Simulation summary

Q: What does hybrid DFT (HSE06) give for the (11-20) facet of Au3BaSi [R3m] (slab thickness = 16.9 Å)?
A: The calculated band gap is 0.0 eV.

Q: What does DFT (r2SCAN) give for Ge2Sn2SeTe3 [P4mm]?
A: The calculated band gap is 0.4 eV.

Task: estimate the hybrid DFT (HSE06) result for a neutral Ag vacancy in Cu2AgI4 [I-4] (35-atom cell, μ_i = μ_i(pure element)) (remark: doubtful: it includes the strain energy of another functional's geometry).
Answer: formation energy 1.5 eV

Q: What does DFT-PBEsol give for Zn6CuPtBa2 [R-3m]?
A: The bulk elastic modulus is 64 GPa.

Task: estimate the DFT-PBEsol result for P substituting for S (site 4 of 5) in Hg2Zn6S5Se3 [P3m1] (1 in 15).
Answer: calculated largest E_g near the Fermi energy 0.301 eV and calculated E_LUMO − E_HOMO 0.000 eV

Task: estimate the DFT (r2SCAN) result for beta-PtO2 [Pnnm].
Answer: cell parameter a 4.511 angstrom, cell length b 4.530 angstrom and cell parameter along the c axis 3.147 angstrom
Experimentally, it has a = 4.484, b = 4.539, c = 3.136 Å (experimental value quoted from Range et al. 1987, on the paper's own axes).

Q: What does DFT-PBEsol give for a thin film exposing the (010) face of Ge9C (ca. 8 Å thick, outermost germanium exchanged for tin)?
A: The mean nearest-neighbour (NN) spacing is 2.274 angstrom, the thickness excluding van der Waals radii is 7.726 angstrom and the shortest interatomic distance between a substituted site and the remainder of the film is 2.651 angstrom.

Task: estimate the hybrid DFT (HSE06) result for a Ga atom occupying a Si lattice site in Hf2CSi [P6_3/mmc] (1/8 substitution).
Answer: mean density of states in a window of roughly ±0.4 eV centred on E_F 0.287 states/eV per atom

Task: estimate the hybrid DFT (HSE06) result for the (11-20) surface of CoCuAl3 [R3m] (4.1 Å film) (remark: doubtful: it includes the strain energy of another functional's geometry).
Answer: surface energy 1.2 J m⁻²

Q: What does DFT (r2SCAN) give for an Au atom occupying an Ag lattice site (4-fold site) in Al4ZnAg3Sr2 [C222] (1/9 substitution)?
A: The substitutional energy is -1.0 eV.

Q: What does MS1 give for Ta5Te4 [I4/m]?
A: The mean density of states in a window of roughly ±0.4 eV centred on E_F is 0.562 states/eV per atom.

Task: estimate the rVV10 result for Li2SeI6 [R-3] (remark: without LO-TO splitting).
Answer: ω_max(Γ) 233 cm⁻¹

Q: What does r²SCAN+D3(BJ)-ATM give for Sr substituting for Y (next to 12 Y) in CaY3 [P-6m2] (1 in 27)?
A: The mean density of states in a window of roughly ±0.4 eV centred on E_F is 1.629 states/eV per atom.

Q: What does hybrid DFT (HSE06) give for a thin film exposing the (100) face of ScGeTe (with a thickness of about 10 Å, orientation given in the ordered crystal's own axes) (remark: doubtful)?
A: The mean density of states in a window of roughly ±0.2 eV centred on E_F is 0.400 states/eV per atom.

Q: What does r²SCAN+D3(BJ) give for YPSe4 [P-1]?
A: The heat of formation is -1.0 eV atom⁻¹.

Q: What does r²SCAN+D3(BJ)-ATM give for a neutral O interstitial in Na3POS3 [Cmc21] (32-atom cell, from the pure elements) (remark: doubtful: it includes the strain energy of another functional's geometry)?
A: The formation energy is -1.0 eV.

Task: estimate the HSE06+D3(BJ) result for a Cl atom occupying a Se lattice site in Mo3TaS6Se2 [P-6m2] (1/8 substitution).
Answer: mean density of states in a window of roughly ±0.4 eV centred on E_F 0.110 states/eV per atom

Task: estimate the SevenNet-l3i5 (machine-learned potential) result for Ta3Nb4 [I4/mmm].
Answer: c44 3.32 GPa, VRH Poisson's ratio 0.471, longitudinal acoustic velocity (polycrystalline average) 4.114 km/s, transverse wave speed c_T in a polycrystalline solid 0.963 km/s and Debye temperature (elastic) 124.3 K

Q: What does DFT (r2SCAN) give for NiMgH3 [Pm-3m]?
A: The mean density of states in a window of roughly ±0.4 eV centred on E_F is 0.120 states/eV per atom.

Task: estimate the PET-OMat-S (machine-learned potential) result for a neutral Ag vacancy in AgNiPd6 [P4/mmm] (32-atom cell, μ_i = μ_i(pure element)).
Answer: formation energy 1.4 eV

Task: estimate the HISS result for L12 AuCu3 [Pm-3m].
Answer: mean density of states in a window of roughly ±0.4 eV centred on E_F 0.214 states/eV per atom

Q: What does hybrid DFT (HSE06) give for Bi2CuK4Cs [R-3m]?
A: The atomic volume is 40 Å^3/atom.

Task: estimate the PET-OMAD-S (machine-learned potential) result for a neutral Ga vacancy (site 2 of 3) in SnGa4Zn3Ba2 [P-4m2] (30-atom cell, μ_i = μ_i(pure element)).
Answer: formation energy 1.1 eV

Task: estimate the hybrid DFT (HSE06) result for Cu2O [Cmcm].
Answer: atomic volume 14 Å^3/atom
When Cu2O (Pn-3m) is measured, the volume is 12.97 Å³/atom (diffraction).